Q: What does r2SCAN give for monoclinic As1 Se5 Tb5 (space group C2/m)?
A: The atomic volume is 26.2 A^3/atom.

Q: What does HSEsol give for tetragonal Cd1 Mg1 S2 (space group I-42d)?
A: The atomic volume is 23.4 A^3/atom.

Task: estimate the r2SCAN+U result for monoclinic Au2 O7 V2 (space group C2/c).
Answer: atomic volume 16.2 A^3/atom

Q: What does r2SCAN give for tetragonal Co1 Si4 (space group I4/mmm)?
A: The atomic volume is 13.9 A^3/atom.

Q: What does r2SCAN give for rhombohedral Mg1 O3 Sn1 (space group R3c)?
A: The atomic volume is 11.1 A^3/atom.

Q: What does r2SCAN give for Sc4PtGa3 (space group Im-3m)?
A: The atomic volume is 18.4 A^3/atom.

Task: estimate the r2SCAN+rVV10 result for cubic Ru1 Se1 Te1 (space group P2_13).
Answer: atomic volume 19.8 A^3/atom

Task: estimate the r2SCAN+rVV10 result for Er5CuS4 (space group I4/m).
Answer: atomic volume 20.4 A^3/atom

Q: What does r2SCAN give for brannerite-type ZnV2O6?
A: The atomic volume is 11.1 A^3/atom.
As measured, ZnV2O6 (C2) has a volume of 11.07 Å³/atom (diffraction).

Task: estimate the r2SCAN+rVV10 result for tetragonal Fe1 Ga2 Mn1 (space group P4/mmm).
Answer: atomic volume 13.3 A^3/atom

Q: What does r2SCAN give for tetragonal Ge1 La1 Ru1 (space group P4/nmm)?
A: The atomic volume is 22.2 A^3/atom.

Q: What does r2SCAN+rVV10 give for tetragonal Ag1 Al1 S4 Sn1 (space group I-4)?
A: The atomic volume is 23.6 A^3/atom.

Q: What does r2SCAN give for rhombohedral Cd1 S1 Te1 Zn1 (space group R3m)?
A: The atomic volume is 26.9 A^3/atom.

Task: estimate the r2SCAN+rVV10 result for ullmannite-type NiSbSe.
Answer: atomic volume 18.7 A^3/atom
Experiment gives it a volume of 18.79 Å³/atom (diffraction).

Q: What does r2SCAN give for cubic F6 Hf1 V1 (space group Fm-3m)?
A: The atomic volume is 16.8 A^3/atom.
As measured, F6 Hf1 V1 (Fm-3m) has a volume of 16.25 Å³/atom (diffraction).

Task: estimate the r2SCAN+U result for βII-Li2ZnSiO4.
Answer: atomic volume 10.1 A^3/atom

Task: estimate the r2SCANh result for orthorhombic Ba1 O6 Te2 (space group Cmcm).
Answer: atomic volume 14.6 A^3/atom

Q: What does HSEsol give for orthorhombic Na1 O4 Sc1 Sn1 (space group Pmc2_1)?
A: The atomic volume is 11.6 A^3/atom.

Q: What does r2SCAN give for cubic Mn1 Si1 Tc2 (space group Fm-3m)?
A: The atomic volume is 12.9 A^3/atom.

Task: estimate the r2SCANh result for CdAlSbSe (space group R3m).
Answer: atomic volume 28.8 A^3/atom

Q: What does r2SCAN give for rhombohedral Li3 Tb1 Te3 (space group R-3)?
A: The atomic volume is 27.9 A^3/atom.

Q: What does r2SCAN+rVV10 give for tetragonal Ag1 Al2 As1 Se2 (space group I-4m2)?
A: The atomic volume is 23.8 A^3/atom.

Q: What does HSE06 give for xanthoconite Ag3AsS3?
A: The atomic volume is 22.5 A^3/atom.
In experiments on Ag3AsS3 (C2/c), the volume is 21.53 Å³/atom (diffraction).

Task: estimate the r2SCAN result for LaPt8As2 (space group C2/m).
Answer: atomic volume 17.3 A^3/atom

Task: estimate the rev-vdW-DF2 result for orthorhombic Br1 S1 Ti1 (space group Pmmn).
Answer: atomic volume 21.3 A^3/atom

Q: What does r2SCAN give for orthorhombic Er1 Mn1 Si1 (space group Pnma)?
A: The atomic volume is 18.5 A^3/atom.

Q: What does HSE06 give for monoclinic Al2 Fe1 Li3 O6 (space group C2/m)?
A: The atomic volume is 8.4 A^3/atom.

Task: estimate the HSE06 result for monoclinic Al1 Ga1 Te3 (space group Cc).
Answer: atomic volume 32.3 A^3/atom

Task: estimate the r2SCAN result for Sc4S3 (space group I-43d).
Answer: atomic volume 16.8 A^3/atom

Q: What does r2SCAN give for Ag3InGa2Se6 (space group I-4)?
A: The atomic volume is 25.9 A^3/atom.

Q: What does r2SCAN+rVV10 give for beta-Na2S2 (space group P63/mmc)?
A: The atomic volume is 21.5 A^3/atom.
As measured, Na2S2 (R-3m) has a volume of 26.23 Å³/atom (diffraction).

Q: What does r2SCAN give for Tm3InN (space group Pm-3m)?
A: The atomic volume is 20.8 A^3/atom.
In experiments on it, the volume is 20.87 Å³/atom (diffraction).